compound	symmetry	system	measured	theory	remark	result
rhombohedral GeBi2SeTe3	R3m	-	-	HISS	-	calculated band gap 0.33 eV
orthorhombic AgZrTa	Cmme	-	-	DFT (PBEsol)	-	longitudinal speed of sound in a polycrystal 3.898 km/s; transverse speed of sound in a polycrystal 1.632 km/s; elastic Debye temperature 207.2 K
orthorhombic MgScPdZn	Imm2	-	-	HSE06 hybrid DFT	-	density of states within about 0.4 eV of the Fermi level 0.468 states/eV per atom
Mg2Sc2Ir4B	I4/mmm	-	-	r2SCAN meta-GGA	-	density of states within about 0.2 eV of the Fermi level 0.246 states/eV per atom
tetragonal TiNbGe	P4/nmm	-	-	PET-OMAD-S (machine-learned potential)	-	energy relative to the P-62m structure 61.58 meV/atom
cubic Cs2SrMnBr6	Fm-3m	-	-	DFT (PBEsol)	-	bulk modulus 24 GPa
hexagonal RbLiSe	P-6m2	-	-	DFT (PBEsol)	doubtful	hole mass (harmonic mean over directions) 1.025 m_e
Cu2CaGeTe4	I-42m	-1.6% biaxial strain in the (100) plane	-	HSE06 hybrid DFT	-	lowest optical phonon at the zone centre (negative if imaginary) 25.63 cm⁻¹
tetragonal Li3NbO4	I4/mmm	-	Li3NbO4 (C2/m): volume = 9.39 Å³/atom (20 K, diffraction)	HSE06 hybrid DFT	-	volume 8.9 Å³/atom
trigonal VSnS2Se2	P-3m1	-	-	rVV10	-	elastic constant C13 18.65 GPa; elastic constant C33 37.99 GPa; elastic constant C44 11.27 GPa; largest spin moment on one atom 1.210 μB; Poisson's ratio (Hill average) 0.278
tetragonal TaPt	P4/mmm	-	-	DFT-LDA	-	formation energy -0.68 eV/atom
trigonal CsRb2I3	P-3m1	-	-	PET-OMAD-S (machine-learned potential)	-	elastic constant C44 7.87 GPa; Poisson's ratio (Hill average) 0.301; longitudinal speed of sound in a polycrystal 2.049 km/s; transverse speed of sound in a polycrystal 1.093 km/s; elastic Debye temperature 98.23 K